First-principles data

[HSE] rhombohedral TiAlO3 (space group R3c, No. 161): net magnetic moment μ = 0.2 μB per atom
[GLLB-SC] anatase-type ZrO2 (space group I41/amd), (110) surface, 4.2 Å film: theoretical lowest direct band-gap energy E_dir = 5.836 eV [experimental value: bulk ZrO2 (monoclinic, P21/c): smallest direct gap = 5.3 eV (electron energy loss spectroscopy)]
[PET-OMat-S (machine-learned potential)] rhombohedral ordered Cd0.5Hg0.5Se0.5Te0.5 (space group R3m, No. 160): V/N = 34 Å3/atom
[GGA-PBEsol] InGaTe5 (space group I-4), (100) surface, 4.0 Å film (remark: doubtful: the cell's symmetry or starting geometry may have kept it from a lower structure): surface energy = 0.3 J m⁻²